Q: What does DFT-r2SCAN give for FeTaF6 in Fm-3m, cubic?
A: The unit-cell edge length a is 8.030 Å, the D_calc is 4.500 g/cm3 and the nearest-neighbor distance averaged over all atoms is 1.973 Å.

Task: estimate the DFT-r2SCAN result for Al5InAs6 in P-31m, trigonal (ε_[1-100] = -1%, uniaxial).
Answer: unit-cell edge length a 6.546 Å, unit-cell parameter c 6.075 Å, D_calc 5.112 g/cm3, nearest-neighbor distance averaged over all atoms 2.630 Å, shortest Al nearest-neighbour distance 2.600 Å and longest Al–X distance (X = first-shell neighbor) 2.711 Å

Q: What does DFT-r2SCAN give for MgHgS2 in R-3m, rhombohedral?
A: The unit-cell edge length a is 3.943 Å, the unit-cell parameter c is 21.51 Å, the D_calc is 4.972 g/cm3, the nearest-neighbor distance averaged over all atoms is 2.387 Å, the shortest Mg nearest-neighbour distance is 2.607 Å and the longest Mg–X distance (X = first-shell neighbor) is 2.607 Å.

Task: estimate the DFT-r2SCAN result for Mg3BN3 (magnesium boronitride) in P4/mmm, tetragonal (ε_[001] = -1%, uniaxial).
Answer: unit-cell edge length a 3.082 Å, unit-cell parameter c 7.768 Å, D_calc 2.829 g/cm3, nearest-neighbor distance averaged over all atoms 1.742 Å, shortest B nearest-neighbour distance 1.339 Å and longest B–X distance (X = first-shell neighbor) 1.339 Å
When Mg3BN3 (hexagonal, Mg3BN3(I), low-pressure phase, P63/mmc) is measured, the density is 2.4 g/cm³ (calculated from lattice parameters).

Q: What does DFT-r2SCAN give for Rb2HfBr4I2 in C2/m, monoclinic?
A: The unit-cell edge length a is 13.74 Å, the b is 7.717 Å, the unit-cell parameter c is 7.822 Å, the D_calc is 4.461 g/cm3, the nearest-neighbor distance averaged over all atoms is 2.896 Å and the angle β between the conventional lattice vectors a and c is 124.1 degrees.

Task: estimate the DFT-r2SCAN result for Na2Ga2O2SSe in Pm, monoclinic ((001) biaxial strain, ε = +1%).
Answer: unit-cell edge length a 5.704 Å, b 3.772 Å, unit-cell parameter c 7.188 Å, D_calc 3.527 g/cm3, nearest-neighbor distance averaged over all atoms 2.102 Å and shortest Na nearest-neighbour distance 2.345 Å

Task: estimate the DFT-r2SCAN result for Hf8Rh2AgAu in I4/mmm, tetragonal ((110) biaxial strain, ε = -2%).
Answer: unit-cell edge length a 4.575 Å, unit-cell parameter c 21.95 Å, D_calc 14.03 g/cm3, nearest-neighbor distance averaged over all atoms 2.878 Å, shortest Ag nearest-neighbour distance 2.953 Å and longest Ag–X distance (X = first-shell neighbor) 3.299 Å

Task: estimate the DFT-r2SCAN result for GaAlAsSb in P3m1.
Answer: unit-cell edge length a 4.163 Å, unit-cell parameter c 6.880 Å, D_calc 4.717 g/cm3, nearest-neighbor distance averaged over all atoms 2.514 Å, shortest Al nearest-neighbour distance 2.516 Å and longest Al–X distance (X = first-shell neighbor) 2.682 Å

Q: What does DFT-r2SCAN give for orthorhombic ZnGeN2 in Pna21 (+0.75% biaxial strain in the (001) plane)?
A: The unit-cell edge length a is 5.487 Å, the b is 6.473 Å, the unit-cell parameter c is 5.169 Å, the D_calc is 6.006 g/cm3, the nearest-neighbor distance averaged over all atoms is 1.905 Å and the shortest Ge nearest-neighbour distance is 1.858 Å.
In the lab, ZnGeN2 (Pna21) shows a = 5.467, b = 6.446, c = 5.191 Å (powder XRD, on the paper's own axes).

Q: What does DFT-PBEsol give for Na2O in Fm-3m?
A: The unit-cell edge length a is 5.529 Å, the D_calc is 2.435 g/cm3, the nearest-neighbor distance averaged over all atoms is 2.394 Å and the mean nearest-neighbour (NN) distance of oxygen for a coordination number of 8 is 2.394 Å.
Experimentally, it has a = 5.55 Å (295 K) and a density of 2.395 g/cm³.

Q: What does DFT-r2SCAN give for AlB3N4 in P-43m, cubic (under 8 GPa pressure)?
A: The unit-cell edge length a is 3.793 Å, the D_calc is 3.512 g/cm3, the nearest-neighbor distance averaged over all atoms is 1.626 Å, the shortest B nearest-neighbour distance is 1.607 Å, the longest B–X distance (X = first-shell neighbor) is 1.607 Å and the volume change is -2.341 %.

Q: What does DFT-r2SCAN give for NaCaP in P-62m, hexagonal?
A: The unit-cell edge length a is 7.394 Å, the unit-cell parameter c is 4.305 Å, the D_calc is 2.299 g/cm3 and the nearest-neighbor distance averaged over all atoms is 2.902 Å.

Task: estimate the DFT-r2SCAN result for Ga2Se2Te in I4_1md, tetragonal (ε_[001] = -3%, uniaxial).
Answer: unit-cell edge length a 7.381 Å, unit-cell parameter c 10.50 Å, D_calc 4.936 g/cm3, nearest-neighbor distance averaged over all atoms 2.442 Å, shortest Se nearest-neighbour distance 2.409 Å and longest Se–X distance (X = first-shell neighbor) 2.470 Å
In the lab, unstrained Ga2Se2Te (I41md) shows a = 7.261, c = 10.72 Å (diffraction).

Q: What does DFT-r2SCAN give for NbPt2 in Immm?
A: The unit-cell edge length a is 2.807 Å, the b is 3.971 Å, the unit-cell parameter c is 8.518 Å, the D_calc is 16.90 g/cm3, the nearest-neighbor distance averaged over all atoms is 2.802 Å and the shortest Nb nearest-neighbour distance is 2.806 Å.
Experiment gives it a = 2.801, b = 3.951, c = 8.459 Å (diffraction, on the paper's own axes).

Q: What does DFT-HSE06 give for TiNH in F-43m, cubic?
A: The unit-cell edge length a is 4.636 Å, the D_calc is 4.191 g/cm3, the nearest-neighbor distance averaged over all atoms is 2.008 Å, the shortest Ti nearest-neighbour distance is 2.008 Å and the longest Ti–X distance (X = first-shell neighbor) is 2.008 Å.

Task: estimate the DFT-r2SCAN result for Zn2Ga3AlO8 in R-3m.
Answer: unit-cell edge length a 5.862 Å, unit-cell parameter c 14.24 Å, D_calc 5.817 g/cm3 and nearest-neighbor distance averaged over all atoms 1.947 Å

Task: estimate the DFT-HSE06 result for AlO (aluminium(II) oxide) in I4/mmm, tetragonal.
Answer: unit-cell edge length a 3.503 Å, unit-cell parameter c 8.304 Å, D_calc 2.802 g/cm3, nearest-neighbor distance averaged over all atoms 1.916 Å and mean nearest-neighbour (NN) distance of aluminum for a coordination number of 4 1.916 Å

Task: estimate the DFT-r2SCAN result for In2GaP3 in P3m1, trigonal ((0001) biaxial strain, ε = -2.25%).
Answer: unit-cell edge length a 3.976 Å, unit-cell parameter c 10.12 Å, D_calc 4.700 g/cm3, nearest-neighbor distance averaged over all atoms 2.432 Å, shortest Ga nearest-neighbour distance 2.351 Å and longest Ga–X distance (X = first-shell neighbor) 2.413 Å

Task: estimate the DFT-PBEsol result for MgCdSTe in R3m, rhombohedral.
Answer: unit-cell edge length a 4.299 Å, unit-cell parameter c 21.18 Å, D_calc 4.356 g/cm3 and nearest-neighbor distance averaged over all atoms 2.584 Å

Q: What does DFT-r2SCAN give for GaBNP in P3m1, trigonal?
A: The unit-cell edge length a is 3.189 Å, the unit-cell parameter c is 5.360 Å, the D_calc is 4.415 g/cm3, the nearest-neighbor distance averaged over all atoms is 1.780 Å, the shortest P nearest-neighbour distance is 1.981 Å and the longest P–X distance (X = first-shell neighbor) is 1.981 Å.

Task: estimate the r2SCAN+D3(BJ) result for CdI2-type hafnium(IV) telluride (under 0.5 GPa pressure).
Answer: unit-cell edge length a 3.957 Å, unit-cell parameter c 6.686 Å, D_calc 7.943 g/cm3, nearest-neighbor distance averaged over all atoms 2.876 Å, shortest Hf nearest-neighbour distance 2.876 Å and longest Hf–X distance (X = first-shell neighbor) 2.876 Å
As measured, HfTe2 (CdI2 type, P-3m1) at ambient pressure has a = 3.951, c = 6.659 Å.

Q: What does DFT-r2SCAN give for CoPt3 in C2/m, monoclinic ((001) biaxial strain, ε = +2.4%)?
A: The unit-cell edge length a is 9.307 Å, the b is 2.809 Å, the unit-cell parameter c is 4.641 Å, the D_calc is 18.04 g/cm3, the nearest-neighbor distance averaged over all atoms is 2.705 Å and the shortest Pt nearest-neighbour distance is 2.700 Å.

Q: What does r2SCAN+D3(BJ) give for BiSbAs2 in R3m, rhombohedral (ε_[1-100] = +0.5%, uniaxial)?
A: The unit-cell edge length a is 4.028 Å, the unit-cell parameter c is 24.06 Å, the D_calc is 7.105 g/cm3, the nearest-neighbor distance averaged over all atoms is 2.743 Å, the shortest As nearest-neighbour distance is 2.713 Å and the longest As–X distance (X = first-shell neighbor) is 2.778 Å.

Task: estimate the DFT-PBEsol result for Mn3Co in Pmmm (remark: doubtful).
Answer: unit-cell edge length a 2.451 Å, b 3.449 Å, unit-cell parameter c 4.918 Å, D_calc 8.938 g/cm3 and nearest-neighbor distance averaged over all atoms 2.443 Å